Mg2CdHgZn2Te6 in P2 by DFT-PBEsol => V/N 28.3 Å³ per atom
CaLa2Ga3 in P4/mmm by DFT-PBEsol => V/N 24.8 Å³ per atom
Fe2Co3Sn in P-3m1 by HSEsol => V/N 12.5 Å³ per atom
W3NbC4 in Amm2 by HSE12s+SOC => V/N 10.5 Å³ per atom
IrB in Cmcm by DFT-HSE06 => V/N 11.2 Å³ per atom
vacancy-ordered double perovskite Rb2SnBr6, +1.5% biaxial strain parallel to (001) by PET-MAD-S 1.6 (machine-learned potential) => V/N 34.6 Å³ per atom
NOClF4 in I4cm, at 1.5 GPa by HSE06+D3 => V/N 13.4 Å³ per atom
LuMn2Si2 in I4/mmm by DFT-r2SCAN (remark: doubtful) => V/N 15.2 Å³ per atom
ordered Si0.5Ge0.5 in P6_3/mmc by MS2 => V/N 17.5 Å³ per atom
BaIr2As2 in I4/mmm by rev-vdW-DF2 => V/N 21.7 Å³ per atom
L12 TiPd3 in Pm-3m by DFT-PBEsol => V/N 14.4 Å³ per atom [measured: volume = 13.94 Å³/atom (diffraction)]
CoSi in Immm by MACE-MPA-0 (machine-learned potential) => V/N 11.3 Å³ per atom
In2PbGeTe2 in Cm, +1% biaxial strain in the (001) plane by rVV10 => V/N 36.8 Å³ per atom
CaAg2La in Immm by DFT-HSE06 => V/N 27.0 Å³ per atom
In2Te in C2/m, -1.5% biaxial strain parallel to (001) by DFT-HSE06 => V/N 30.2 Å³ per atom
TiV3CN3 in Pm-3m by DFT-HSE06 => V/N 8.7 Å³ per atom